First-principles data

hexagonal manganese telluride (space group P6₃/mmc, #194), +1% strain applied along the [112̄0] axis by HSEsol (remark: not the ground state) -> maximum local spin moment 4.268 μB [expt.: MnTe (P63/mmc): ordered moment = 4.62 μB (for Mn, at 2 K, by neutron diffraction, on a single crystal)]
cadmium chloride, two-dimensional crystal, biaxial strain ε∥ = +1.6% by GGA-PBEsol (remark: without LO-TO splitting) -> top zone-centre optical mode 226 cm^-1
hexagonal CoSb₆S₂ (space group P6̄2m, #189) by LDA -> electronic DOS g(EF) 0.749 states/eV per atom
IrO2 (space group P42/mnm), -1.5% biaxial strain in the (001) plane by PET-OMAD-S (machine-learned potential) -> E_strain 7.274 meV/atom, mean in-plane normal stress in the tension-positive convention -7.602 GPa
rhombohedral sodium bismuth sulfide (space group R3̄m, #166), at 4.5 GPa by GGA-PBEsol -> bulk modulus 64 GPa
hexagonal zinc tin nitride (space group P6̄m2, #187) by LDA (VWN) -> electronic DOS in a window of about ±0.2 eV centered on the Fermi energy 0.267 states/eV per atom
1T-tin diselenide by PBE+D3 -> mean atomic volume 26.9 Å3/atom [expt.: volume = 25.73 Å³/atom (diffraction)]
cubic InCu₂Ag (space group F4̄3m, #216) by rev-vdW-DF2 -> computed energy gap 0.00 eV
KSrFe4As4 (space group C2/m) by rSCAN (remark: doubtful: it includes the strain energy of another functional's geometry) -> ΔEf -0.29 eV/atom
SnHfSe₁₀, two-dimensional crystal by LDA -> average nearest-neighbour interatomic distance 2.520 Å, vertical distance between the top and bottom atoms 5.361 Å, cell parameter a 3.559 Å, b 12.55 Å, average distance from the Sn site to its 8 nearest neighbors 2.850 Å
rhombohedral Al₃InO₆ (space group R3, #146) by MACE-MPA-0+D3(BJ) (machine-learned potential) -> mean atomic volume 9.5 Å3/atom
tetragonal Cu₂Zn (space group I4/mmm, #139) by GGA-PBE -> minimum optical phonon frequency ω_min at the Γ point (imaginary modes negative) 174.7 cm^-1
cubic Mn₃Fe₅ (space group Im3̄m, #229) by MACE-MPA-0 (machine-learned potential) -> ΔEf 0.05 eV/atom
InBP2 (space group C2/m) by SCAN (remark: doubtful: it includes the strain energy of another functional's geometry) -> ΔEf -0.03 eV/atom
HfZr2NbSe8 (space group R3m), at 4 GPa by SCAN -> electronic DOS in a window of about ±0.4 eV centered on the Fermi energy 0.376 states/eV per atom
hcp Co (space group P63/mmc) by LDA -> net magnetic moment μ 1.52 μB per atom [expt.: saturation moment per atom = 1.72 μB (from saturation magnetisation)]
trigonal NiCo₂Cu (space group P3m1, #156) by GGA-PBE -> net magnetic moment μ 0.91 μB per atom
rhombohedral WNb₂Ta₂C₅ (space group R3̄m, #166) by PET-MAD-S 1.6 (machine-learned potential) (remark: without LO-TO splitting) -> top zone-centre optical mode 627 cm^-1
cubic SnK₄S₄ (space group P4̄3m, #215) by WC -> effective mass of electrons 0.41 m_0
cubic strontium titanate, +1% strain applied along the [111] axis by LDA (remark: doubtful) -> minimum optical phonon frequency ω_min at the Γ point (imaginary modes negative) -72.25 cm^-1
GaAl3O6 (space group R3), +1.5% biaxial strain in the (0001) plane, other dimensions held by HSE06@PBE -> computed min. direct gap 6.624 eV [expt.: GaAl3O6 (alloy, R-3c): band gap = 7.88 eV (film, XPS energy-loss onset)]
trigonal CuP₂SbSe₆ (space group P3̄1c, #163), (112̄0) biaxial strain, ε = +0.8% by PBE+D3(BJ) -> effective mass of electrons 0.14 m_0
3R-MoS2 (space group R3m), +1.5% biaxial strain in the (0001) plane by MACE-MPA-0+D3(BJ) (machine-learned potential) (remark: without LO-TO splitting) -> top zone-centre optical mode 474 cm^-1 [expt.: unstrained MoS2 (P63/mmc): highest zone-centre phonon = 470 cm⁻¹ (300 K, infrared reflectivity)]
cubic Fe₂VSi (space group Fm3̄m, #225) by LDA -> electronic DOS in a window of about ±0.2 eV centered on the Fermi energy 0.906 states/eV per atom, Fermi velocity averaged over the Fermi surface 1.699 10⁵ m/s, spin polarisation near the Fermi level 77.72 %, maximum local spin moment 0.440 μB